First-principles data

Task: estimate the r2SCAN+rVV10 result for LiBeBO3 (P-1).
Answer: atomic volume 8.3 Å³ per atom
Experimentally, it has a volume of 8.54 Å³/atom (293 K, diffraction).

Task: estimate the r2SCAN+rVV10 result for the Mo₃I₈(111̄) surface (No. 14).
Answer: specific surface energy 0.22 J/m²

Task: estimate the r2SCAN+rVV10 result for the MgNi₂(210) surface (No. 227).
Answer: vacuum work function 4.16 eV

Q: What does r²SCAN give for BaAg₂SnS₄ (No. 23)?
A: The ε_elec from r2SCAN is 6.15.

Task: estimate the r²SCAN result for the Bi₄O₃(BO₃)₂(101) surface (No. 14).
Answer: E_vac − E_VBM 4.96 eV

Task: estimate the r²SCAN result for the ordered Al₂CSe₀.₅S₀.₅(0001) surface (No. 156).
Answer: specific surface energy 0.03 J/m²

Task: estimate the r²SCAN result for a dilute As dopant in ScHf₅N₆ (No. 12).
Answer: heat of solution of arsenic on the nitrogen sublattice 1.73 eV, solution energy of As on the N site at saturation 3.80 eV and volume change per As atom substituting for N 15.6 Å3

Q: What does r²SCAN give for Li₂C₂O₂N₈·4H₂O (No. 2)?
A: The ε_elec from r2SCAN is 2.63.

Q: What does r²SCAN give for the LaNiCuSi₂(112) surface (No. 119) (no spin)?
A: The specific surface energy is 1.37 J/m².

Task: estimate the r2SCAN+rVV10 result for Cu₃InO₆ (No. 166).
Answer: atomic volume 14.6 Å³ per atom

Q: What does r2SCAN+rVV10 give for the ordered Cs₀.₂₅K₀.₇₅(202̄1) surface (No. 194)?
A: The vacuum work function is 2.26 eV.

Q: What does r²SCAN give for Tc₂FeSi (No. 31) (remark: the magnetic order is undecided)?
A: The maximum local magnetic moment is 2.47 μB, the magnetization is 0.00 T and the absolute value of the spin polarization at E_F is 0.00 %.

Q: What does r²SCAN give for a neutral uranium vacancy in U₂Pt₂Cd (No. 127) (U-rich)?
A: The E_f is 2.78 eV.

Task: estimate the r2SCAN+rVV10, against HSE06's band edges result for interstitial Ni in Bi2S3 (Pnma).
Answer: donor ionization energy ΔE_D from the conduction band edge 0.52 eV and depth ΔE of the deepest defect level from the closer of E_c and E_v 0.76 eV

Task: estimate the r2SCAN+rVV10 result for Y₄RhAg (No. 216).
Answer: ΔH_f -0.44 eV/atom

Task: estimate the a fit to the RPA's screening (on r2SCAN's bands) result for Cd₄BeTe₅ (No. 82).
Answer: screening parameter μ 1.14 Å⁻¹

Task: estimate the HSE06 result for Bi2Pt2O7 (Fd-3m).
Answer: atomic volume 12.7 Å³ per atom
In the lab, it shows a volume of 12.68 Å³/atom (diffraction).

Task: estimate the r²SCAN result for CaAs₂P (No. 12).
Answer: magnetic moment per atom 0.00 μB/atom

Task: estimate the r2SCAN+rVV10 result for the CuSbP₂Te₆(101̄7) surface (No. 148).
Answer: specific surface energy 0.28 J/m²

Task: estimate the r²SCAN result for FeIr₃Al₄ (No. 123).
Answer: density ρ 11.91 g cm⁻³, formation energy with respect to competing phases 26 meV per atom, cohesive energy per atom 5.89 eV/atom and DOS(E_F) 0.21 per eV per atom

Task: estimate the r²SCAN result for Ti₃Bi (No. 63).
Answer: density ρ 7.78 g cm⁻³, cohesive energy per atom 4.24 eV/atom and DOS(E_F) 0.89 per eV per atom

Task: estimate the r2SCAN+rVV10 result for La₃Sb₂Te (No. 71).
Answer: magnetic moment per atom 0.00 μB/atom

Task: estimate the r²SCAN result for the Zn₃Al₂S₆(112̄3) surface (No. 146).
Answer: specific surface energy 0.63 J/m²

Q: What does HSE06 give for SrB4O7 (Pmn21)?
A: The theoretical lowest direct bandgap is 9.59 eV.